DFT results

DFT-PBE predicts that Ge2Sb2Te5 [Cm] has a unit-cell edge length a of 13.67 Å, a unit-cell edge length b of 6.119 Å and a unit cell dimension c of 9.647 Å.
DFT-PBEsol gives Pb3S2Se [Immm] a unit-cell edge length a of 4.219 Å, a unit-cell edge length b of 5.977 Å, a unit cell dimension c of 12.66 Å, a volumetric mass density of 7.954 g/cc, a mean distance to the closest neighbouring atom of 2.955 Å and a smallest interatomic separation of 2.943 Å.
DFT-PBE predicts that a mercury substitutional on gallium (site 6 of 6) in Ga3P2As [Cm] (with 16.7% mercury) has a unit-cell edge length a of 13.32 Å, a unit-cell edge length b of 3.955 Å, a unit cell dimension c of 11.36 Å, an avg. dopant–NN distance (4 neighbors) of 2.549 Å and a ΔV_atom/V_atom of 3.347 %.
DFT-PBEsol predicts that a lead substitutional on gallium in ordered Ga0.5Al1.5O3 [R3] (on 1 of 4 sublattice sites) has a unit-cell edge length a of 4.901 Å, a unit cell dimension c of 13.19 Å, an avg. dopant–NN distance (6 neighbors) of 2.268 Å and a ΔV_atom/V_atom of 3.419 %.
DFT-r2SCAN gives MgZnSe2 [R-3m] a unit-cell edge length a of 3.819 Å and a unit cell dimension c of 18.69 Å.
DFT-PBEsol predicts that Ba2NbTiO6 [P4/mmm] has a unit-cell edge length a of 4.034 Å and a unit cell dimension c of 8.056 Å.
DFT-PBE predicts that a zinc substitutional on gallium (site 2 of 2) in GaAl2N3 [Cm] (on 1 of 6 sublattice sites) has a unit-cell edge length a of 11.58 Å, a unit-cell edge length b of 3.155 Å, a unit cell dimension c of 7.500 Å, an avg. dopant–NN distance (4 neighbors) of 2.026 Å and a ΔV_atom/V_atom of 0.331 %.
DFT-PBEsol gives a chlorine substitutional on oxygen (site 1 of 3) in Ta2O5 [Pbam] (on 1 of 20 sublattice sites) a unit-cell edge length a of 5.846 Å, a unit-cell edge length b of 12.00 Å, a unit cell dimension c of 3.668 Å, an avg. dopant–NN distance (2 neighbors) of 2.516 Å and a ΔV_atom/V_atom of 5.615 %.
DFT-PBEsol predicts that an iron substitutional on titanium in rhombohedral BaTiO3 (on 1 of 7 sublattice sites) has a unit-cell edge length a of 5.638 Å, a unit cell dimension c of 6.936 Å, an avg. dopant–NN distance (3 neighbors) of 1.863 Å and a ΔV_atom/V_atom of -0.492 %.
DFT-PBEsol gives a sulfur substitutional on arsenic (next to 4 Al) in ordered In0.2Ga0.4Al0.4As [R3m] (on 1 of 20 sublattice sites) a unit-cell edge length a of 4.080 Å, a unit cell dimension c of 49.42 Å, an avg. dopant–NN distance (4 neighbors) of 2.475 Å and a ΔV_atom/V_atom of -0.163 %.
DFT-PBEsol gives ZrMoN2 [P-6m2] a unit-cell edge length a of 2.940 Å and a unit cell dimension c of 5.826 Å.
DFT (LDA) predicts that RhCuF8 [Imm2] has a unit-cell edge length a of 6.232 Å, a unit-cell edge length b of 6.980 Å, a unit cell dimension c of 5.265 Å, a volumetric mass density of 4.617 g/cc, a mean distance to the closest neighbouring atom of 1.800 Å and a smallest interatomic separation of 1.711 Å.
DFT-r2SCAN predicts that N substituting for O (site 3 of 4) in ZrHf3O8 [P2/m] (1 in 16) has a unit-cell edge length a of 4.863 Å, a unit-cell edge length b of 3.235 Å, a unit cell dimension c of 9.727 Å, an avg. dopant–NN distance (3 neighbors) of 2.162 Å and a ΔV_atom/V_atom of 0.886 %.
rev-vdW-DF2 predicts that orthorhombic GeS [Pnma] (under +1.2% of biaxial strain in the (100) plane) has a unit-cell edge length a of 10.55 Å, a unit-cell edge length b of 3.732 Å and a unit cell dimension c of 4.331 Å. When GeS (orthorhombic layered, Pnma) is measured, a = 10.494, b = 3.642, c = 4.305 Å (single crystal, 300 K, single-crystal XRD, on the paper's own axes).
DFT-PBEsol gives a germanium substitutional on nitrogen (next to 6 Y) in Y3AlN4 [R-3m] (on 1 of 16 sublattice sites) a unit-cell edge length a of 3.362 Å, a unit cell dimension c of 32.81 Å, an avg. dopant–NN distance (6 neighbors) of 2.605 Å and a ΔV_atom/V_atom of 4.457 %.
DFT (LDA) predicts that B substituting for N (next to 3 Ti and 3 Zr) in ZrTiN2 [R-3m] (1 in 16) has a unit-cell edge length a of 3.097 Å, a unit cell dimension c of 30.30 Å, an avg. dopant–NN distance (6 neighbors) of 2.213 Å and a ΔV_atom/V_atom of 1.130 %.